Computed values

We ran DFT-PBEsol on TiZrN2 (space group P4/mmm) (at 4 GPa) and found that its density of states within about 0.2 eV of the Fermi level is 0.393 states/eV per atom and its mean Fermi velocity is 7.676 10⁵ m/s.
We ran PET-OMat-S (machine-learned potential) on B4 Co2 Fe1 Ni1 (space group Pm, monoclinic) and found that its shear modulus (Hill average) is 128.0 GPa, its Young's modulus (Hill average) is 333.6 GPa, its Poisson's ratio (Hill average) is 0.303, its longitudinal speed of sound in a polycrystal is 7.872 km/s, its transverse speed of sound in a polycrystal is 4.186 km/s and its elastic Debye temperature is 701.2 K.
We ran DFT-PBEsol on spinel ZnIn₂O₄ (space group Fd-3m, cubic) (remark: doubtful) and found that its static dielectric constant is 11.
When B3 Ba1 Li1 S6 (space group Cc, monoclinic) (+1% (001) biaxial strain) is calculated with PET-OMat-S (machine-learned potential), the energy relative to the unstrained cell is 0.669 meV/atom and the mean in-plane stress, positive in tension is 0.452 GPa.
We ran revTPSS on ordered KTa₀.₅Nb₀.₅O₃ (space group P4mm, tetragonal) and found that its formation energy is -2.6 eV/atom.
When Fe2CoAu (space group P4/mmm) (-4.5% biaxial strain in the (110) plane, other dimensions held) is calculated with SevenNet-l3i5 (machine-learned potential) (remark: doubtful: it relaxed to a cell whose proportions differ from the given one's by over 8%), the energy relative to the unstrained cell is 76.06 meV/atom and the mean in-plane stress, positive in tension is -21.26 GPa.
When Mg1 Ni1 O2 (space group C2/m, monoclinic) is calculated with DFT-PBE (remark: doubtful), the mean electron effective mass is 1.96 m_e.
In the lab, ScN (Fm-3m) shows a highest zone-centre phonon of 340.7 cm⁻¹ (film, spectroscopic ellipsometry). We ran DFT-PBEsol on rock-salt ScN (space group Fm-3m) (remark: without LO-TO splitting) and found that its highest zone-center phonon frequency is 305 cm-1.
We ran DFT-PBEsol on KLiCu2Te2 (space group P-3m1) and found that its formation energy is -0.5 eV/atom.
Measurements on AgInSe2 (I-42d) find a volume of 27.00 Å³/atom (diffraction). When AgInSe2 (space group R-3m) is calculated with optB88-vdW, the volume is 23 Å³/atom.
We ran optB88-vdW on MgCdSnGeO6 (space group R3) (+1.5% biaxial strain in the (0001) plane) and found that its mean electron effective mass is 0.23 m_e.
We ran DFT-PBE on Co7 Ge6 Hf4 (space group Im-3m, cubic) and found that its lattice constant a is 7.839 Å, its density is 10.77 g/cm³, its mean distance to the nearest neighbour is 2.511 Å, its shortest distance from Ge to its first shell of neighbours is 2.425 Å and its longest distance from Ge to its first shell of neighbours is 2.490 Å.
When cubic SrSnO₃ ([001] axis strained by +2%, remaining dimensions unchanged) is calculated with DFT-PBE, the energy relative to the unstrained cell is 4.115 meV/atom and the uniaxial stress, positive in tension is 4.946 GPa.
When ordered Ge₀.₂₅Si₀.₇₅O₂ (space group P321, trigonal) (P321 ordered phase, 12% dissimilar pairs) is calculated with rigid-ion Morse (force field), the volume is 18 Å³/atom.
When Co3 Li2 Nb1 O8 (space group R-3m, rhombohedral) (-3% [1-100] uniaxial strain) is calculated with DFT-PBE, the mean electron effective mass is 1.25 m_e.
We ran DFT-HSE06 on Hf1 La1 Li1 O6 Ti1 (space group F-43m, cubic) and found that its calculated band gap is 3.9 eV.
When Pt3Au (space group Pm-3m) is calculated with EAM (force field), the shear modulus (Hill average) is 45.65 GPa, the Young's modulus (Hill average) is 129.1 GPa, the elastic constant C11 is 293.5 GPa, the elastic constant C12 is 230.4 GPa, the elastic constant C44 is 58.46 GPa and the Poisson's ratio (Hill average) is 0.414.
We ran DFT-PBEsol on Al1 As1 Ga2 Sb2 (space group I-4m2, tetragonal) and found that its lattice constant a is 5.329 Å, its lattice constant c is 9.000 Å, its density is 6.301 g/cm³ and its mean distance to the nearest neighbour is 2.743 Å.
We ran DFT-PBE on a freestanding sheet of P1 S4 V1 and found that its density of states within about 0.2 eV of the Fermi level is 0.396 states/eV per atom.
When Al1 N8 Sc6 Y1 (space group Pm, monoclinic) is calculated with SevenNet-l3i5 (machine-learned potential), the shear modulus (Hill average) is 80.71 GPa and the Young's modulus (Hill average) is 212.1 GPa.
Experimentally, unstrained SnO (P4/nmm) has a volume of 18.13 Å³/atom (296 K, diffraction). When alpha-SnO (space group P4/nmm) (+2% biaxial strain in the (001) plane) is calculated with r2SCAN+D3(BJ), the volume is 18 Å³/atom.
When Hg7S5Se2 (space group I-4m2) is calculated with DFT-PBEsol, the volume is 26 Å³/atom.
When B2 LuAu (space group Pm-3m, cubic) is calculated with DFT-PBE, the bulk modulus is 95 GPa.
We ran DFT-PBE on SiSn (space group Fm-3m) and found that its density of states within about 0.2 eV of the Fermi level is 0.546 states/eV per atom, its mean Fermi velocity is 12.64 10⁵ m/s and its energy relative to the R3m structure is 135.6 meV/atom.
When Al3 Ga2 N6 Y1 (space group Cm, monoclinic) is calculated with MACE-MPA-0 (machine-learned potential), the volume is 12 Å³/atom.
In experiments on O2 Si1 (phase not stated), the band gap is 9.0 eV (300 K). We ran HSE06@PBE on O2 Si1 (space group P1, triclinic) and found that its calculated band gap is 7.5 eV.
We ran optB86b-vdW on C1 Si1 (space group R-3m, rhombohedral) and found that its density of states within about 0.2 eV of the Fermi level is 0.271 states/eV per atom.
When MgCdNF (space group P3m1) (at 3 GPa) is calculated with DFT-PBEsol, the volume is 15 Å³/atom.
We ran DFT-PBE on B2 Cd2 O5 (space group P-1, triclinic) (remark: doubtful) and found that its hole mass (harmonic mean over directions) is 4.109 m_e.
We ran DFT-PBEsol on Li2 Pt5 Zn5 (space group Cmm2, orthorhombic) and found that its lattice constant a is 5.339 Å, its lattice constant b is 8.498 Å, its lattice constant c is 8.688 Å, its density is 11.09 g/cm³, its mean distance to the nearest neighbour is 2.554 Å and its shortest distance from Pt to its first shell of neighbours is 2.511 Å.
When Al1 As7 Ga4 In2 (space group Imm2, orthorhombic) is calculated with PET-OMat-S+D3(BJ) (machine-learned potential), the bulk modulus is 63 GPa.
When Ba1 N8 Si6 (space group Imm2, orthorhombic) (+0.5% (100) biaxial strain) is calculated with DFT-r2SCAN, the hole mass (harmonic mean over directions) is 1.646 m_e, the energy relative to the unstrained cell is 0.611 meV/atom and the mean in-plane stress, positive in tension is 1.914 GPa.